DFT results

## rock-salt CaS (Fm-3m)
HSE06 hybrid DFT results
TO phonon wavenumber at the Brillouin zone centre: 225 cm-1
lab value: zone-centre TO phonon = 229 cm⁻¹

## zinc-blende InP (F-43m)
optB88-vdW results
computed minimum direct energy gap: 0.33 eV
lab value: band gap = 1.42 eV (zincblende, direct)

## brucite (H2MgO2)
r2SCAN+rVV10 results
static relative permittivity: 7.4
lab value: static permittivity = 8.9 (brucite)

## cubic Laves phase Al2La (Fd-3m)
vdW-DF2 results
K0: 60 GPa
lab value: bulk modulus = 69 GPa

## Ru2Si2U (I4/mmm)
RPBE results
atomic volume: 16.8 Å³/atom
lab value: volume = 16.32 Å³/atom (diffraction)

## hexagonal YAlO3 (P63/mmc), on the r2SCAN structure
HSE06 hybrid DFT results
computed band-gap energy: 5.34 eV

## BiTeI (P3m1)
HSE06 hybrid DFT results
static relative permittivity: 24.3

## body-centered cubic Mo
DFT (PBEsol) results
vL: 6.59 km s⁻¹
speed of sound (shear): 3.49 km s⁻¹
TD: 466 K
lab value: longitudinal speed of sound = 6.552 km/s (cubic, 0 K), transverse speed of sound = 3350 m/s (bcc), Debye temperature = 460 K (calorimetric, low-temperature specific heat)